DFT results

When MgTl2ZnF6 [Fm-3m] is calculated with HSE, the orientationally averaged effective hole mass (harmonic average) is 1.638 mₑ.

Measurements on unstrained GaTe (C2/m) find a highest zone-centre phonon of 284 cm⁻¹ (Raman scattering). We ran HSE on rock-salt GaTe [Fm-3m] (+2.25% shear strain between [001] and [110]) (remark: without LO-TO splitting) and found that its highest optical phonon frequency at Γ is 79 1/cm.

When CdHg4Se3Te2 [Imm2] (+1.6% biaxial strain in the (001) plane) is calculated with SOGGA, the lowest optical phonon frequency at Γ (imaginary shown as negative) is 17.79 1/cm.

In the lab, unstrained BeGeN2 (Pmc21) shows a band gap of 4.9 eV (powder, diffuse reflectance). We ran GGA-PBEsol on chalcopyrite BeGeN2 (-0.8% (100) biaxial strain) and found that its theoretical minimum direct band gap is 3.060 eV.